Simulation summary

We ran r2SCAN+rVV10 on orthorhombic intermetallic Cu3Rh in Immm and found that its density of states within about 0.4 eV of the Fermi level is 0.790 states/eV per atom.
We ran r2SCAN+rVV10 on BaSrCu4 in Immm and found that its energy of formation is 0.0 eV per atom.
We ran LDA on cubic intermetallic MgScIrPt in F-43m (remark: doubtful) and found that its density of states within about 0.2 eV of the Fermi level is 0.309 states/eV per atom.
When zinc telluride is calculated with HLE16, the mean electronic relative permittivity is 6.373, the long-wavelength refractive index (mean over directions) is 2.525 and the birefringence (extraordinary less ordinary index) is 0.000. When it is measured, the electronic permittivity is 7.28 and the refractive index is 3.01 (cubic, point group -43m, single crystal, at 616 nm).
When omega-columbium is calculated with r2SCAN, the lattice constant a is 4.885 Å, the lattice constant c is 2.666 Å, the density is 8.402 g/cm³, the mean distance to the nearest neighbour is 2.666 Å, the shortest distance from Nb to its first shell of neighbours is 2.666 Å and the longest distance from Nb to its first shell of neighbours is 3.119 Å. In the lab, Nb (Im-3m) shows a density of 8.57 g/cm³ (at STP).
When monoclinic barium niobium oxide Ba2Nb2O7 in C2/m is calculated with PBEsol, the static permittivity is 8.
We ran PBEsol on ScInZnSe3 in Cmcm (+2% biaxial strain in the (010) plane) and found that its lowest optical phonon at the zone centre (negative if imaginary) is 19.80 cm⁻¹.
We ran PBEsol on tetragonal intermetallic SrIn4 in I4/mmm and found that its density of states within about 0.2 eV of the Fermi level is 0.243 states/eV per atom.
When monoclinic Mg2Cd2Hg2TeS5 in C2 (uniaxial strain ∥ [010]: -3%) is calculated with HSE06 (remark: without LO-TO splitting), the top optical phonon is 335 cm⁻¹.
When orthorhombic SnSi3O8 in Cmmm is calculated with PBEsol (remark: without LO-TO splitting), the top optical phonon is 892 cm⁻¹.
When rhombohedral Li4NBr in R-3m is calculated with HSE06, the energy of formation is -0.9 eV per atom.
When monoclinic Cd2Hg2SeS3 in C2 is calculated with Stillinger-Weber (force field), the volume is 26 Å³ per atom.